DFT results

formula	symmetry	system	functional	remark	result	experiment
BaSnP2O8	C2/m, No. 12	-	hybrid DFT (HSE06)	-	theoretical band gap 5.48 eV	optical gap 3.65 eV (UV absorption edge, UV-Vis absorption)
Li4SrSe2Br2	P4/mmm	+0.75% uniaxial strain along [110]	HSE06@PBE	-	theoretical min. direct gap 3.675 eV	-
CoPtSi4	R-3m, No. 166	-	DFT-PBEsol	-	heat of formation -0.53 eV atom⁻¹	-
ZrTi3N4	C2/m, No. 12	+1.5% uniaxial strain along [001]	GFN1-xTB (tight binding)	-	elastic strain energy 1.945 meV per atom; uniaxial stress (tension positive) 4.327 GPa	-
NiAgAl2	R3m	-3% biaxial strain in the (0001) plane	EAM (force field)	doubtful: it relaxed to a cell whose proportions differ from the given one's by over 8%	elastic strain energy 17.62 meV per atom; average in-plane stress (σ_xx + σ_yy)/2 (tensile > 0) -6.296 GPa	-
CdZn5Te6	Amm2, No. 38	-	PBE+D3(BJ)	-	volume per atom 30.9 Å^3/atom	-
MnS2	Pnnm	+1.5% uniaxial strain along [100], other dimensions held	AM05	-	theoretical band gap 0.00 eV	unstrained MnS2 (Pa-3): band gap 2.0 eV (approximate value quoted from Zhou et al.)
CoFe3	P4/mmm, No. 123	-	DFT-PBEsol	-	lowest zone-center optical phonon frequency (negative if imaginary) 207.3 1/cm	-
wurtzite magnesium telluride	-	-	DFT-PBE	-	bulk elastic modulus 34 GPa	-
Zr3GeO8	C2/m, No. 12	-	MS2	-	theoretical band gap 2.58 eV	-
YScIn2N4	Fmmm, No. 69	-	PET-OMat-S (machine-learned potential)	-	volume per atom 13.1 Å^3/atom	-
Ga4Te2SeS	-	2D sheet	DFT-PBE	doubtful	E_vac − E_VBM 5.06 eV	-